First-principles data

Q: What does r2SCAN+rVV10 give for NaScZr2Se6 (P-31m)?
A: The volume is 26.6 Å³/atom.

Task: estimate the HSEsol result for NaLiBa₂P₂ (Ibam).
Answer: volume 25.8 Å³/atom

Q: What does r2SCAN give for pavonite (AgBi₃S₅)?
A: The volume is 25.0 Å³/atom.
Experiment gives AgBi3S5 (C2/m) a volume of 24.46 Å³/atom (diffraction).

Task: estimate the r2SCAN result for Ba₂FeOsO₆ (Fm-3m).
Answer: volume 13.0 Å³/atom

Q: What does PBE give for LaPuSn (I4/mmm)?
A: The volume is 31.6 Å³/atom.

Task: estimate the r2SCAN result for sodium aluminium sulfate (C2/m).
Answer: volume 11.6 Å³/atom

Task: estimate the r2SCAN result for PtCuAl (P4/nmm).
Answer: volume 13.9 Å³/atom

Task: estimate the r2SCAN+U result for Ge₂VO₆ (Pmn2₁).
Answer: volume 9.5 Å³/atom

Q: What does r2SCANh give for Li3AsSe4 (I-42m)?
A: The volume is 23.8 Å³/atom.

Q: What does r2SCAN+rVV10 give for CaAl2Si2-type BaMg₂As₂?
A: The volume is 26.7 Å³/atom.

Q: What does r2SCAN give for Li₄CaZnFe₄O₁₀ (Cm)?
A: The volume is 11.6 Å³/atom.

Task: estimate the HSE06 result for Ac₂MgO₄ (I4/mmm).
Answer: volume 16.0 Å³/atom

Q: What does r2SCAN give for Ta3C2 (R-3m) (no spin)?
A: The volume is 12.7 Å³/atom.

Q: What does r2SCAN give for ThFeCo₂Ni₂ (Cmmm)?
A: The volume is 14.2 Å³/atom.

Task: estimate the r2SCAN+rVV10 result for K₂AgVS₄ (I-42m).
Answer: volume 23.1 Å³/atom
When K2AgVS4 (Fddd) is measured, the volume is 26.18 Å³/atom (diffraction).

Q: What does PBE give for dysprosium(III) selenide (Pnma)?
A: The volume is 24.6 Å³/atom.

Task: estimate the r2SCAN result for TaPdSi (Pnma).
Answer: volume 14.9 Å³/atom

Task: estimate the r2SCAN+rVV10 result for TaTe₂Br₆ (P-1).
Answer: volume 32.6 Å³/atom
In the lab, it shows a volume of 32.77 Å³/atom (diffraction).

Q: What does HSE06 give for barium fluoride (P2₁/m)?
A: The volume is 19.3 Å³/atom.
When BaF2 (Fm-3m) is measured, the volume is 19.86 Å³/atom (diffraction).

Task: estimate the r2SCAN+U result for CaNiO₃ (Pnma).
Answer: volume 10.3 Å³/atom

Task: estimate the r2SCAN result for Ni3TeO6-type Mn₂ScSbO₆.
Answer: volume 11.5 Å³/atom

Task: estimate the r2SCAN+D4 result for mercury(I) iodide (I4/mmm).
Answer: volume 36.2 Å³/atom
In the lab, it shows a volume of 34.92 Å³/atom (150 K, diffraction).

Q: What does r2SCAN give for Ta₂Re₂Ga (R-3m)?
A: The volume is 15.9 Å³/atom.

Task: estimate the r2SCAN result for Sr₃Ga₂P₄ (C2/c).
Answer: volume 25.0 Å³/atom

Q: What does r2SCAN give for Na₂Au₂In (P4/mbm)?
A: The volume is 22.9 Å³/atom.

Q: What does r2SCAN+rVV10 give for NaNi2GeO6 (C2/m)?
A: The volume is 11.5 Å³/atom.

Q: What does r2SCAN give for KCuFeSe₂ (Cccm)?
A: The volume is 22.1 Å³/atom.

Task: estimate the PBE result for NbSiP (P4/nmm).
Answer: volume 15.2 Å³/atom

Task: estimate the r2SCAN result for Co₅Mn₃Te₈ (P-4m2).
Answer: volume 28.1 Å³/atom

Q: What does r2SCAN+rVV10 give for LiTl₂YCl₆ (Fm-3m)?
A: The volume is 26.2 Å³/atom.

Task: estimate the PBE result for NaGeTaO₅ (C2/c).
Answer: volume 13.4 Å³/atom
When it is measured, the volume is 12.75 Å³/atom (diffraction).

Task: estimate the r2SCAN result for ZrNiC₂ (P4/nmm).
Answer: volume 10.3 Å³/atom